Crystal & Space group & Case & Theory & Atomic volume [Å^3/atom] & expt. \\
\hline
ScInGa$_2$O$_6$ & R3, #146 & uniaxial [1$\bar{1}$00] strain of -2% & DFT-PBEsol & 10.8 & - \\
PtNi$_5$ & P2/m, #10 & - & DFT-PBE & 11.9 & - \\
alpha-Sn & Fd$\bar{3}$m, #227 & - & SCAN & 35.0 & volume 34.19 Å³/atom (diffraction) \\
LaNbO$_4$ & Cmmm, #65 & P = 1.5 GPa & DFT-PBE & 14.9 & LaNbO4 (C2/c) at ambient pressure: volume 13.85 Å³/atom (diffraction) \\